DFT results

crystal; symmetry; case; lab value; theory; remark; result
rhombohedral SrUO4(11-20); -; 7.8 Å thick layer; -; HISS; -; calculated band gap 4.36 eV
C15 TaV2; -; Mn substitutional on Ta (Mn_Ta), 1 in every 8 substituted; -; r2SCAN meta-GGA; -; "lattice constant a 7.083 Å; mean distance from the doped site to its 16 nearest neighbours 2.967 Å; change in volume per atom -0.798 %"
α-CaF2(311); -; 8.2 Å thick layer; -; HSE06 hybrid DFT; -; electron affinity 1.20 eV
RbAgHgSe2; C2/m; (010) surface, 4.4 Å film; -; HSE06 hybrid DFT; -; calculated band gap 2.90 eV
imiterite (Ag2HgS2); P2_1/c, No. 14; (010) slab, 11.8 Å thick layer; -; HSE06 hybrid DFT; -; calculated smallest direct gap 1.681 eV
TlSnCl3; R3c; In substituting for Sn, 1 in 6; -; HSE06 hybrid DFT; -; "calculated widest gap near the Fermi level 1.269 eV; calculated gap between filled and empty levels 0.000 eV"
YbMnSb2; P4/nmm; neutral Sb vacancy (8-fold site), 32-atom cell, from the pure elements; -; r2SCAN meta-GGA; -; formation energy 1.13 eV
RbLiCdS2; I-4m2; neutral Li-on-Cd antisite, 25-atom cell, from the pure elements; -; MACE-MPA-0 (machine-learned potential); -; formation energy -0.74 eV
MnFe3Co2Si2; P-4m2; -; -; GGA-PBEsol; -; "density 7.767 g/cm³; mean distance to the nearest neighbour 2.394 Å; mean distance from Mn to its 8 nearest neighbours 2.401 Å; mean distance from Fe to its 8 nearest neighbours 2.395 Å"
Ti4Ir3; -; (10-10) film, about 13 Å thick, with Nb for the outermost Ti; -; GGA-PBEsol; doubtful: the average over energy may be far from the value at the Fermi level itself, and can even change the other way; density of states within about 0.2 eV of the Fermi level 0.750 states/eV per atom
Ir3Ni; -; (100) film, approximately 8 Å thick, with Ru on the outermost Ir sites; -; HSE06 hybrid DFT; -; calculated band gap 0.00 eV
D019 MoCo3; P6_3/mmc, No. 194; -; -; r2SCAN meta-GGA; -; "density of states within about 0.4 eV of the Fermi level 0.712 states/eV per atom; spin polarisation near the Fermi level 7.00 %; largest spin moment on one atom 0.646 μB"
SnO2; P-3m1, No. 164; -; SnO2 (tetragonal, P42/mnm): density = 7 g/cm³; r2SCAN+D3(BJ); -; "lattice constant a 3.196 Å; lattice constant c 4.506 Å; density 6.281 g/cm³; mean distance to the nearest neighbour 2.094 Å; mean spacing of the layers 4.506 Å"
Ti5In11; P4mm, No. 99; -; -; r2SCAN meta-GGA; -; "lattice constant a 4.249 Å; lattice constant c 18.13 Å"
Ba2MgAl2As4; C2/m, No. 12; -; -; HSE06 hybrid DFT; -; "calculated smallest direct gap 1.171 eV; hole mass (harmonic mean over directions) 0.468 m_e"
Mg4ScRh5(110); P4/mmm, No. 123; 8.8 Å thick layer; -; HSE06 hybrid DFT; -; density of states within about 0.2 eV of the Fermi level 0.437 states/eV per atom
Hf2PdAg3; P4mm; neutral Ag-on-Hf antisite (next to 9 Ag and 1 Pd), 24-atom cell, from the pure elements; -; r2SCAN+SOC; -; formation energy 0.55 eV
SiGe; C2/m; (001) surface, 20.1 Å film, hydrogen-capped; -; r2SCAN meta-GGA; doubtful: the cell's symmetry or starting geometry may have kept it from a lower structure; electron affinity 3.65 eV
La2Al4Sn3Si; Amm2; -; -; mBEEF; -; density of states within about 0.4 eV of the Fermi level 0.568 states/eV per atom
Bi2S2Se; R-3m, No. 166; sheet, 2L; -; PBEsol+D3(BJ); -; ionization energy 6.12 eV
LiZnCl3; Cmc2_1, No. 36; Cu substitutional on Zn (CuZn), 1 in every 6 substituted; -; BEEF-vdW; doubtful: it includes the strain energy of another functional's geometry; substitution energy 2.40 eV
Ba3GeO; Pm-3m, No. 221; -; -; GGA-PBEsol; -; "longitudinal speed of sound in a polycrystal 3.792 km/s; transverse speed of sound in a polycrystal 2.244 km/s; elastic Debye temperature 237.1 K"
LaPdPb(10-10); P-62m, No. 189; 20.1 Å thick layer; -; vdW-DF3-opt2; doubtful: it includes the strain energy of another functional's geometry; surface energy 1.15 J/m2
Cs2CaI3Cl; Immm, No. 71; -; -; LAK; doubtful: it includes the strain energy of another functional's geometry; energy of mixing from Cs2CaI4 and Cs2CaCl4 in the I4/mmm structure -22.29 meV/atom
Y5ScAl4(110); P4/mmm, No. 123; 5.0 Å thick layer; -; r2SCAN meta-GGA; -; work function 3.00 eV
brownmillerite-type Ca2Al2O5; -; As substitutional on O (AsO) (site 1 of 3), x_As = 10%; -; r2SCAN+rVV10; -; "net spin moment of the cell 1 μB; largest spin moment on one atom 0.493 μB"
Ba2CaAu(11-20); R3m, No. 160; 6.7 Å thick layer; -; GGA-PBEsol; -; surface energy 0.48 J/m2
TiTe4(110); P4/mcc, No. 124; 18.2 Å thick layer; -; mBEEF; -; density of states within about 0.2 eV of the Fermi level 0.254 states/eV per atom
CdZn4SeTe4; Cm, No. 8; neutral Te monovacancy (VTe) (site 1 of 4), relative to the pure elements, supercell of 30 atoms; -; PBEsol+D3(BJ); doubtful: it includes the strain energy of another functional's geometry; formation energy 3.33 eV
La2CoPtO6; P21/c; neutral La vacancy, 40-atom cell, from the pure elements; -; GGA-PBEsol; -; formation energy 8.70 eV
BaSr; -; (001) film, approximately 10 Å thick, with La on the outermost Sr sites; -; HSE06 hybrid DFT; -; work function 2.25 eV
tetragonal CsO2; -; -; volume = 24.55 Å³/atom (diffraction); r2SCAN meta-GGA; -; volume 23.1 Å³/atom